DFT results

Calculations on half-Heusler TiPtGe (F-43m) (-1% biaxial strain in the (111) plane) with r²SCAN yield an energy relative to the unstrained cell of 3.462 meV/atom and a mean in-plane stress, positive in tension of -3.201 GPa.

With HSE, we obtain for a 2D slab of GeSSe (in the unit cell of SnSSe) an electron affinity of 5.74 eV.

With GGA-PBEsol, we obtain for cubic Sn3N4 (I-43d, No. 220) a density of 6.687 g/cm³, a mean distance to the nearest neighbour of 2.059 Å, a lattice constant a of 7.425 Å and a mean distance from the Sn site to its 8 nearest neighbours of 2.730 Å. Experiment gives Sn3N4 (γ, spinel, Fd-3m) a density of 7.42 g/cm³.

Calculations on rhombohedral Pd4Al3Ge (R3, No. 146) with GGA-PBE yield a density of states within about 0.2 eV of the Fermi level of 0.212 states/eV per atom.

With GGA-PBEsol, we obtain for orthorhombic In3NPAs (Imm2, No. 44) a longest distance from As to its first shell of neighbours of 2.583 Å.

Calculations on Pd2Ge (P63/mmc) (at 15 GPa) with GGA-PBE yield a density of states within about 0.2 eV of the Fermi level of 0.444 states/eV per atom.

Calculations on tetragonal Zn4TeSe2S (P-42m, No. 111) with GGA-PBEsol yield an electron effective mass of 0.11 electron masses.

Calculations on triclinic H2SeO3 (P1, No. 1) with r2SCAN+D3(BJ) yield a calculated band gap of 4.83 eV.

With GGA-PBEsol, we obtain for β-Si3N4 (P6_3/m, No. 176) a volume of 10.5 Å³ per atom. Measurements on it find a volume of 10.40 Å³/atom (295 K, diffraction).

Calculations on alpha-Ti (+1.5% [1-100] uniaxial strain, lateral dimensions fixed) with GFN1-xTB (tight binding) yield an energy relative to the unstrained cell of 4.433 meV/atom and a uniaxial stress, positive in tension of 3.498 GPa.

Calculations on trigonal ordered In0.25Al0.75N (P3m1, No. 156) with GGA-PBEsol yield a calculated band gap of 1.15 eV.

Calculations on a 2D slab of Li4OI2 (biaxial in-plane strain ε = +2.25%) with PET-OMAD-S (machine-learned potential) yield an energy relative to the unstrained cell of 4.208 meV/atom and a mean in-plane stress, positive in tension of 1.252 N/m.

Calculations on alpha-Ag3VO4 with GGA-PBE yield a calculated smallest direct gap of 1.153 eV.

With GGA-PBE, we obtain for rhombohedral RuCoSi4 (R-3m, No. 166) (remark: doubtful: it includes the strain energy of another functional's geometry) a formation energy of -0.35 eV per atom.

With rSCAN, we obtain for a 2D slab of PtS2 an electron affinity of 4.68 eV.

Calculations on orthorhombic ordered SnS1.5Se0.5 (Imm2, No. 44) ([100] axis strained uniaxially by -1.2%) with GGA-PBEsol (remark: doubtful) yield a hole mass (harmonic mean over directions) of 0.466 m_e.

With PW91, we obtain for tetragonal ordered Cd0.5Zn0.5O (P-4m2, No. 115) a volume of 14.5 Å³ per atom.

With PET-OMAD-S (machine-learned potential), we obtain for W2Se3S (Cm) (remark: doubtful: it includes the strain energy of another functional's geometry) a formation energy of -0.67 eV per atom.

Calculations on tetragonal FeTe (P4/nmm, No. 129) (in the unit cell of FeSe) with LDA yield a density of states within about 0.2 eV of the Fermi level of 0.592 states/eV per atom, a mean Fermi velocity of 3.792 10⁵ m/s, a spin polarisation near the Fermi level of -12.95 % and a largest spin moment on one atom of 2.094 μB.

Calculations on wurtzite GaP with PET-OMat-S (machine-learned potential) yield a shear modulus (Hill average) of 47.26 GPa, a Young's modulus (Hill average) of 117.7 GPa, an elastic constant C11 of 144.6 GPa, an elastic constant C12 of 52.40 GPa, an elastic constant C13 of 30.84 GPa and an elastic constant C33 of 174.4 GPa. Measurements on GaP (F-43m) find a shear modulus of 56.5 GPa and a Young's modulus of 139 GPa (polycrystal, 298 K).

With GGA-PBEsol, we obtain for orthorhombic CsLaAl2Ge2 (Pmm2, No. 25) a volume of 26.9 Å³ per atom.

With HSE, we obtain for Ga4AlAs5 (I-4) (-2.4% biaxial strain in the (001) plane, other dimensions held) a calculated smallest direct gap of 1.955 eV. In the lab, Al0.2Ga0.8As (alloy, F-43m) shows a band gap of 1.7 eV (film, host layers of quantum well solar cell).

Calculations on rhombohedral Bi (R-3m, No. 166) (-1% equibiaxial strain in (0001)) with GGA-PBEsol yield a volume of 34.2 Å³ per atom. Experiment gives unstrained Bi (R-3m) a volume of 35.38 Å³/atom (diffraction).

With GGA-PBE, we obtain for monoclinic CuZn4 (C2/m, No. 12) ([100] axis strained uniaxially by +2%) a lattice constant a of 16.97 Å, a lattice constant b of 2.728 Å, a lattice constant c of 6.405 Å, a density of 7.617 g/cm³, a mean distance to the nearest neighbour of 2.622 Å and a shortest distance from Cu to its first shell of neighbours of 2.606 Å.

Calculations on orthorhombic In4Te2SeS (Fmm2, No. 42) (+1% equibiaxial strain in (010)) with GGA-PBE yield a calculated band gap of 0.00 eV.

Calculations on cubic HfSiO4 (F-43m, No. 216) with RPBE yield a calculated band gap of 4.79 eV. Measurements on HfSiO4 (amorphous) find a band gap of 6.0 eV.

With r²SCAN, we obtain for a sheet of ScBiSb2Te6 a lattice constant a of 4.274 Å, a lattice constant b of 7.498 Å, a mean distance to the nearest neighbour of 2.960 Å and a height between the outermost atoms of 7.350 Å.

With r²SCAN, we obtain for monoclinic ZrWAs2O2 (Cm, No. 8) (in the unit cell of ZrWP2O2) a density of states within about 0.4 eV of the Fermi level of 0.346 states/eV per atom.

Calculations on NbMoRu3Co3 (Pm) with SevenNet-l3i5 (machine-learned potential) yield a volume of 13.3 Å³ per atom.

Calculations on monoclinic Ga5AlN6 (Cm, No. 8) (-1.2% equibiaxial strain in (001)) with GGA-PBE yield a hole mass (harmonic mean over directions) of 0.480 m_e, an energy relative to the unstrained cell of 4.373 meV/atom and a mean in-plane stress, positive in tension of -5.139 GPa.

Calculations on orthorhombic Mn2PbSb3O8 (Ama2, No. 40) with PBE+U yield a calculated gap between filled and empty bands at the mesh's k-points, which can be wider than the band gap (0 if under 0.1 eV) of 0.97 eV.

With LDA, we obtain for monoclinic AgAuNi4Sn4 (Pm, No. 6) ([010] axis strained uniaxially by -1.2%) a volume of 16.1 Å³ per atom.